According to DFT-PBE, YScN2 (Cm) has an energy relative to the C2/m ordering of -3.900 meV/atom.
According to DFT-PBEsol, ordered Ge0.125Si0.875 (R3) (-1% biaxial strain in the (0001) plane) has an out-of-plane strain normal to (0001) of 0.578 %.
At the PBE+D4 level, InAlNSb (P3m1) shows an average DOS within approximately ±0.2 eV of the Fermi level of 0.223 states/eV per atom.
At the DFT-r2SCAN level, ordered Zr2AlSb0.5P0.5 (Pm) (+3% biaxial strain in the (001) plane, other dimensions held) shows a calculated band-gap energy of 0.0 eV.
At the PBE+U level, Mn6GaO8 (R-3m) shows a max. atomic spin moment m_s of 4.540 μB.
According to DFT-PBE, Cd3HgZn2Te6 (P3m1) (at 6 GPa) has a m_e* of 0.07 m0.
According to DFT-PBE, ordered NaBiS1.5Se0.5 (Imm2) has a cell volume per atom of 25 Å³ per atom.
At the rSCAN level, ordered Sn0.5Si0.5C (P-4m2) (+3% biaxial strain in the (110) plane) (remark: without LO-TO splitting) shows a top zone-centre optical mode of 694 cm⁻¹.
According to DFT-PBE, epsilon-FeSi (at 4 GPa) has a lattice parameter a of 4.422 Å, a ρ_calc of 6.447 g/cm3, an average nearest-neighbor distance of 2.267 Å, a shortest bond length from Fe to its first coordination sphere of 2.267 Å, a distance from Fe to its farthest first-shell neighbor of 2.712 Å and a volume strain ε_V of -1.732 %. Experiment gives FeSi (P213) at ambient pressure a = 4.483 Å. Experiment gives FeSi (fersilicite, P213) at ambient pressure a density of 5.95 g/cm³.
According to PW91, PbCl2 (P42/mnm) has a calculated band-gap energy of 3.0 eV. Experiment gives PbCl2 (Pnma) a band gap of 4.86 eV (probably a direct gap, at an unstated temperature, from optical spectra, on microcrystals embedded in NaCl).
According to HSE06@PBE, Al2PAs (R3m) (+3% biaxial strain in the (0001) plane, other dimensions held) has a calculated band-gap energy of 2.1 eV.
According to SCAN, Ca2Nb2O7 (Cmc21) (remark: doubtful) has a reciprocal of the direction-averaged inverse hole effective mass of 1.938 m0.